V2Ni2O7 (Fdd2)
functional: r2SCAN+U
site magnetic moment (max.): 1.68 Bohr magnetons
saturation magnetic polarisation J_s: 0.00 T
min(E_non-FM) − E_FM: -1 meV per magnetic atom

Fe5Si3 (P4/mmm)
functional: r2SCAN
site magnetic moment (max.): 2.32 Bohr magnetons
saturation magnetic polarisation J_s: 0.00 T
magnitude of the spin polarization at the Fermi level: 0.00 %
min(E_non-FM) − E_FM: -20 meV per magnetic atom
measured: Fe5Si3 (D8_8 (Mn5Si3 type), P63/mcm): ordered moment 1.55 μB (for Fe, 0 K, 6g site); Fe5Si3 (P63/mcm): saturation magnetisation 0.75 T

Sc2GaTiO6 (P63/mmc)
functional: r2SCAN+U
site magnetic moment (max.): 0.61 Bohr magnetons
saturation magnetic polarisation J_s: 0.00 T
min(E_non-FM) − E_FM: -18 meV per magnetic atom

V3Li2O5 (P-1)
functional: r2SCAN+U
site magnetic moment (max.): 1.80 Bohr magnetons
saturation magnetic polarisation J_s: 0.00 T
min(E_non-FM) − E_FM: -142 meV per magnetic atom

VNbS4 (Pmma)
functional: r2SCAN+rVV10
site magnetic moment (max.): 1.13 Bohr magnetons
saturation magnetic polarisation J_s: 0.00 T
min(E_non-FM) − E_FM: -11 meV per magnetic atom

Mn3MoN4 (Pnma)
functional: r2SCAN
site magnetic moment (max.): 3.67 Bohr magnetons
saturation magnetic polarisation J_s: 0.00 T
min(E_non-FM) − E_FM: -282 meV per magnetic atom

MnCo2SiO6 (P-1)
functional: r2SCAN+U
remark: the magnetic order is undecided
site magnetic moment (max.): 2.62 Bohr magnetons
saturation magnetic polarisation J_s: 0.35 T
min(E_non-FM) − E_FM: -23 meV per magnetic atom

MnLiSb (P4/nmm)
functional: r2SCANh
site magnetic moment (max.): 4.26 Bohr magnetons
saturation magnetic polarisation J_s: 0.00 T

Fe2GeO5 (Pnnm)
functional: HSE06
site magnetic moment (max.): 3.99 Bohr magnetons
saturation magnetic polarisation J_s: 0.00 T
min(E_non-FM) − E_FM: -232 meV per magnetic atom

Bi2VLu (I4mm)
functional: r2SCAN+rVV10
site magnetic moment (max.): 2.08 Bohr magnetons
saturation magnetic polarisation J_s: 0.00 T
magnitude of the spin polarization at the Fermi level: 6 %

VTi3Sr4N8 (P4mm)
functional: r2SCAN
site magnetic moment (max.): 0.59 Bohr magnetons
saturation magnetic polarisation J_s: 0.00 T
min(E_non-FM) − E_FM: -53 meV per magnetic atom

MgCrC2O6 (C2/c)
functional: r2SCAN+U+rVV10
site magnetic moment (max.): 2.38 Bohr magnetons
saturation magnetic polarisation J_s: 0.00 T
min(E_non-FM) − E_FM: -13 meV per magnetic atom

MoFeMn2O6 (Pna21)
functional: r2SCAN+U
site magnetic moment (max.): 4.04 Bohr magnetons
saturation magnetic polarisation J_s: 0.10 T
min(E_non-FM) − E_FM: -79.6 meV per magnetic atom
measured: MoFeMn2O6 (R3): ordered moment 4 μB (for Mn, 10 K, powder neutron diffraction)

AgMnF6 (P-1)
functional: r2SCAN+U
site magnetic moment (max.): 2.46 Bohr magnetons
saturation magnetic polarisation J_s: 0.23 T
min(E_non-FM) − E_FM: -18 meV per magnetic atom

SnMnS2 (Pnma)
functional: r2SCAN+rVV10
site magnetic moment (max.): 4.09 Bohr magnetons
saturation magnetic polarisation J_s: 0.00 T
min(E_non-FM) − E_FM: -105 meV per magnetic atom

V2Cr4Ga3N3 (Cmcm)
functional: r2SCAN
site magnetic moment (max.): 2.31 Bohr magnetons
saturation magnetic polarisation J_s: 0.00 T
magnitude of the spin polarization at the Fermi level: 0.00 %

Ni3VO5 (R-3m)
functional: r2SCAN+U
site magnetic moment (max.): 1.68 Bohr magnetons
min(E_non-FM) − E_FM: -66 meV per magnetic atom

NiTi2Ge2 (Pmn21)
functional: r2SCAN
remark: the magnetic order is undecided
site magnetic moment (max.): 0.28 Bohr magnetons
saturation magnetic polarisation J_s: 0.01 T
magnitude of the spin polarization at the Fermi level: 9 %
min(E_non-FM) − E_FM: 0.0 meV per magnetic atom

Cr2Te3 (P-31c)
functional: r2SCAN
site magnetic moment (max.): 3.36 Bohr magnetons
saturation magnetic polarisation J_s: 0.55 T
magnitude of the spin polarization at the Fermi level: 77 %
min(E_non-FM) − E_FM: 34 meV per magnetic atom
measured: ordered moment 2.1 μB (for Cr, neutron diffraction), net moment 0.8 μB/atom (from magnetisation measurements)

YMnC2 (Amm2)
functional: r2SCAN
site magnetic moment (max.): 2.52 Bohr magnetons
saturation magnetic polarisation J_s: 0.57 T
magnitude of the spin polarization at the Fermi level: 23 %
min(E_non-FM) − E_FM: 25 meV per magnetic atom

In2Ir3NiCo (P-1)
functional: r2SCAN
remark: the magnetic order is undecided
site magnetic moment (max.): 2.14 Bohr magnetons
saturation magnetic polarisation J_s: 0.00 T
magnitude of the spin polarization at the Fermi level: 0.00 %
min(E_non-FM) − E_FM: -1 meV per magnetic atom

Bi2FePdO6 (P1)
functional: r2SCAN+U+rVV10
site magnetic moment (max.): 3.77 Bohr magnetons
saturation magnetic polarisation J_s: 0.00 T
min(E_non-FM) − E_FM: -85 meV per magnetic atom

VSr5Sb4 (P1)
functional: r2SCAN
remark: the magnetic order is undecided
site magnetic moment (max.): 2.48 Bohr magnetons
saturation magnetic polarisation J_s: 0.01 T
min(E_non-FM) − E_FM: 0.0 meV per magnetic atom

ReHgO3 (P-1)
functional: r2SCAN+rVV10
site magnetic moment (max.): 0.12 Bohr magnetons
saturation magnetic polarisation J_s: 0.02 T
magnitude of the spin polarization at the Fermi level: 19 %
min(E_non-FM) − E_FM: 13 meV per magnetic atom

Na3Cu3O4 (C2/m)
functional: r2SCAN+U
site magnetic moment (max.): 0.63 Bohr magnetons
saturation magnetic polarisation J_s: 0.00 T
min(E_non-FM) − E_FM: -3 meV per magnetic atom

Sr2As (R-3m)
functional: r2SCAN+rVV10
remark: the magnetic order is undecided
site magnetic moment (max.): 0.07 Bohr magnetons
saturation magnetic polarisation J_s: 0.07 T
magnitude of the spin polarization at the Fermi level: 39 %

AlCo2LaO5 (P-1)
functional: r2SCAN+U
site magnetic moment (max.): 2.60 Bohr magnetons
saturation magnetic polarisation J_s: 0.00 T
min(E_non-FM) − E_FM: -37 meV per magnetic atom

AuV2Ge (P1)
functional: r2SCAN
site magnetic moment (max.): 2.33 Bohr magnetons
saturation magnetic polarisation J_s: 0.00 T
magnitude of the spin polarization at the Fermi level: 2 %

CrBi2SbS6 (P21/m)
functional: r2SCAN+rVV10
remark: the magnetic order is undecided
site magnetic moment (max.): 2.78 Bohr magnetons
saturation magnetic polarisation J_s: 0.15 T
min(E_non-FM) − E_FM: 0.0 meV per magnetic atom

AgPd4Ni4 (I4/mmm)
functional: r2SCAN
remark: the magnetic order is undecided
site magnetic moment (max.): 0.92 Bohr magnetons
saturation magnetic polarisation J_s: 0.39 T
magnitude of the spin polarization at the Fermi level: 43 %
min(E_non-FM) − E_FM: 0.0 meV per magnetic atom

Sn3Ba3N4 (P1)
functional: r2SCAN
site magnetic moment (max.): 0.22 Bohr magnetons
saturation magnetic polarisation J_s: 0.00 T
magnitude of the spin polarization at the Fermi level: 0.00 %
min(E_non-FM) − E_FM: -28 meV per magnetic atom

IrFeV2 (Immm)
functional: r2SCAN
remark: the magnetic order is undecided
site magnetic moment (max.): 2.78 Bohr magnetons
saturation magnetic polarisation J_s: 0.00 T
magnitude of the spin polarization at the Fermi level: 0.00 %